First-principles data

When Ba3ZrTi2O9 in Pmm2, No. 25 (at p = 3 GPa) is calculated with PET-OMAD-S (machine-learned potential), the average volume per atom is 13 Å³/atom. We ran DFT-PBE on Be2LuN2Cl in P-6m2, No. 187 and found that its average volume per atom is 12 Å³/atom. We ran SevenNet-0 (machine-learned potential) on zinc-blende GaAs in F-43m, No. 216 (ε_[110] = +2%, uniaxial) and found that its average volume per atom is 24 Å³/atom. Measurements on unstrained GaAs (F-43m) find a volume of 22.59 Å³/atom (diffraction). We ran SevenNet-0 (machine-learned potential) on InGa5Sb6 in R3, No. 146 and found that its average volume per atom is 31 Å³/atom. When GeSiO4 in C2 (-1.6% biaxial strain in the (001) plane) is calculated with rigid-ion Morse (force field), the average volume per atom is 17 Å³/atom. When ordered WS0.5Se1.5 in P2/m, No. 10 ((001)-plane biaxial strain: -1%) is calculated with MACE-MPA-0+D3(BJ) (machine-learned potential), the average volume per atom is 20 Å³/atom. When Al5InN6 in C2/m, No. 12 is calculated with DFT-PBEsol, the average volume per atom is 9 Å³/atom. When TiNbRu2 in P4/mmm, No. 123 is calculated with DFT-PBEsol, the average volume per atom is 15 Å³/atom. We ran DFT-PBE on ordered PtGe0.25Si0.75 in Pm, No. 6 (ε_[010] = -0.5%, uniaxial) and found that its average volume per atom is 16 Å³/atom. We ran PET-MAD-S 1.6+D3(BJ) (machine-learned potential) on ordered In0.75Ga0.25N in Pm, No. 6 ((010)-plane biaxial strain: -1%) and found that its average volume per atom is 14 Å³/atom. When WMoS4 in P-6m2 (+0.5% biaxial strain in the (0001) plane) is calculated with r2SCAN+rVV10, the average volume per atom is 18 Å³/atom. We ran DFT-PBEsol on baddeleyite-type TiO2 in P21/c and found that its average volume per atom is 10 Å³/atom. In experiments on it, the volume is 8.68 Å³/atom (diffraction). When BaSrIrO4 in I4mm, No. 107 ((001)-plane biaxial strain: -1%) is calculated with DFT-PBEsol, the average volume per atom is 14 Å³/atom. When ordered Cd0.2Hg0.2Zn0.6S in R3m, No. 160 is calculated with DFT (LDA), the average volume per atom is 21 Å³/atom. When Al4ZrC4 in P-3m1, No. 164 is calculated with SevenNet-0 (machine-learned potential), the average volume per atom is 12 Å³/atom. When scheelite-type BaMoO4 in I41/a, No. 88 is calculated with WC, the average volume per atom is 16 Å³/atom. Experimentally, it has a volume of 16.67 Å³/atom (298 K, diffraction).